PBEsol+DMFT predicts that Y3Rh2Zn3 (P-62m, hexagonal) has a maximum long-time d-shell magnetic moment in the paramagnetic phase of 0.037 Bohr magnetons, a largest instantaneous d-electron local moment of 1.129 Bohr magnetons and a mass enhancement factor of 1.021.
mBEEF gives a neutral boron monovacancy in Sc2HfB6 (P6/mmm, hexagonal) (27-atom cell) a density of states within about 0.4 eV of the Fermi energy of 0.293 states/eV per atom.
Experimentally, undoped AlN (zinc blende, F-43m) has a band gap of 5.34 eV (indirect). hybrid DFT (HSE06) gives chromium incorporated on the aluminum sublattice in 3C-AlN (1 in 27) a calculated largest energy gap near the Fermi level of 1.626 eV, a calculated HOMO-LUMO gap of 1.289 eV, a total spin magnetic moment of the cell of 3 Bohr magnetons and a maximum atom-resolved spin moment of 2.745 Bohr magnetons.
r2SCAN+D3(BJ) gives W2S3Se (P2_1/m, monoclinic) an average interlayer spacing of 6.314 angstrom.
PET-OMat-S (machine-learned potential) gives a (101)-oriented surface of WPt3Cu2 (P4/mmm, tetragonal) (5.4 Å film) a surface energy of 1.79 J/m².
rev-vdW-DF2 gives Nb2GaC MAX phase (P63/mmc) a density of states within about 0.4 eV of the Fermi energy of 0.408 states/eV per atom.
DFT-PBEsol predicts that palladium incorporated on the germanium sublattice in monoclinic In2Ge2O7 (1 in 6) has a length of lattice vector a of 6.523 angstrom, a lattice constant b of 9.105 angstrom, a c of 4.866 angstrom, an average distance from the dopant site to its 4 nearest neighbors of 1.944 angstrom and a volume change per atom of -0.991 %.
hybrid DFT (HSE06) predicts that a (101)-oriented surface of La2Zr2O5Te2 (I4/mmm, tetragonal) (12.2 Å film) has a mean nearest-neighbour distance of 2.287 angstrom, a film thickness measured between the outermost atomic centers of 11.26 angstrom and a separation of the closest pair of atoms of 1.893 angstrom.
GW (G₀W₀@r2SCAN) predicts that nickel incorporated on the cadmium sublattice in CdCN2 (R-3m, rhombohedral) (1 in 8) has a calculated largest energy gap near the Fermi level of 3.372 eV and a calculated HOMO-LUMO gap of 3.372 eV.
r2SCAN+D3(BJ) gives InGa2TeSe2 (P3m1) a length of lattice vector a of 3.954 angstrom and a c of 24.91 angstrom.
In the lab, undoped Sr2TiO4 (Ruddlesden-Popper n=1 layered perovskite, tetragonal, I4/mmm) shows a band gap of 3.33 eV (powder, UV-Vis diffuse reflectance). GW (G₀W₀@r2SCAN) gives Sn substituting for Ti in Ruddlesden-Popper Sr2TiO4 (I4/mmm) (1 in 5) a calculated largest energy gap near the Fermi level of 4.479 eV and a calculated HOMO-LUMO gap of 4.479 eV.
SevenNet-l3i5 (machine-learned potential) gives Y2Ni2Sn (P4/mbm, tetragonal) a compression modulus of 88 GPa.
hybrid DFT (HSE06) gives K2Li2ThS4 (C2/m) a separation of the closest pair of atoms of 2.441 angstrom.
DFT (r2SCAN) predicts that a thin (100)-oriented layer of Y5P4S (about 9 Å thick ({310} on the underlying cubic axes), with La for the outermost Y) has a density of states within about 0.2 eV of the Fermi energy of 0.221 states/eV per atom.
HSE03+SOC gives BaAg2Al (P6_3/mmc, hexagonal) a calculated Eg of 0.00 eV.
DFT-PBEsol predicts that a neutral Rh vacancy in RhPt (P4/nmm) (32-atom cell, Rh-rich) has a defect formation enthalpy ΔHf of 1.48 eV.
DFT (r2SCAN) predicts that Ta2Nb4CN5 (C2/m, monoclinic) has a length of lattice vector a of 12.23 angstrom, a lattice constant b of 2.987 angstrom and a c of 7.584 angstrom.
DFT-PBEsol predicts that Au substituting for Cu (site 5 of 5) in Pt4NiCu11 (Fmmm) (1 in 22) has an energy of substitution of 0.28 eV.
DFT (LDA) predicts that scandium incorporated on the zirconium sublattice in ZrS (P4/nmm, tetragonal) (1 in 16) (remark: doubtful: it includes the strain energy of another functional's geometry) has an energy of substitution of -0.74 eV.
DFT-PBEsol predicts that NaLi2Sb (Fm-3m, cubic) has an atomic volume of 19.4 Å^3/atom.
DFT (r2SCAN) predicts that a (110)-oriented surface of Rh4PdGa5 (P4/mmm, tetragonal) (8.4 Å film) has a work function of 4.83 eV.
DFT-PBEsol predicts that indium incorporated on the zinc sublattice (site 3 of 3) in Zn3S2Se (Cmc2_1, orthorhombic) (16.7% In) (remark: doubtful) has a total spin magnetic moment of the cell of 0.306 Bohr magnetons and a maximum atom-resolved spin moment of 0.067 Bohr magnetons.
optB88-vdW gives Cd substituting for Zn in Mg6IrZn (I4/mmm) (1 in 9) (remark: doubtful: it includes the strain energy of another functional's geometry) an energy of substitution of 0.14 eV.
r2SCAN+SOC gives magnesium incorporated on the scandium sublattice in ScRhAu2 (P4/mmm, tetragonal) (1 in 8) (remark: doubtful: it includes the strain energy of another functional's geometry) an energy of substitution of 1.18 eV.
DFT-PBEsol gives MgCoPd6 (P4/mmm, tetragonal) a length of lattice vector a of 3.843 angstrom and a c of 7.748 angstrom.
r2SCAN+rVV10 gives potassium incorporated on the barium sublattice (10-fold site) in BaIrO3 (C2/c, monoclinic) (1 in 6) a density of states within about 0.4 eV of the Fermi energy of 0.609 states/eV per atom.
In experiments on ScMnSi (Fe2P type, P-62m), the density is 4.44 g/cm³ (X-ray density, X-ray diffraction). DFT-PBEsol gives ScMnSi (P4/nmm, tetragonal) a length of lattice vector a of 3.745 angstrom, a c of 6.629 angstrom, a density ρ of 4.571 g/cm^3, a mean nearest-neighbour distance of 2.511 angstrom and a separation of the closest pair of atoms of 2.394 angstrom.
DFT-PBEsol gives NbFe4B2 (Cmmm, orthorhombic) a lowest zone-center optical phonon frequency (negative if imaginary) of 146.2 1/cm.
HSE12s predicts that a neutral S vacancy in Sc4SeS2 (R-3m) (28-atom cell) has a density of states within about 0.4 eV of the Fermi energy of 0.513 states/eV per atom.
r2SCAN+D3(BJ) predicts that aluminum incorporated on the gallium sublattice (site 2 of 2) in In4Ga3Sb7 (I-4m2, tetragonal) (1 in 6) (remark: doubtful: it includes the strain energy of another functional's geometry) has an energy of substitution of -0.03 eV.
DFT-PBEsol gives a (001)-oriented surface of La6ZnGa5 (Immm, orthorhombic) (7.9 Å film) a density of states within about 0.2 eV of the Fermi energy of 1.212 states/eV per atom.
DFT-PBEsol predicts that Sr6Rh2Ag (P-31m, trigonal) has an elastic constant C33 of 31.16 GPa, an elastic constant C44 of 10.73 GPa, a Hill-averaged Poisson ratio of 0.316, a longitudinal acoustic velocity (polycrystalline average) of 2.929 km/s, a shear sound speed (polycrystalline) of 1.518 km/s and a θD from the mean sound velocity of 151.7 K.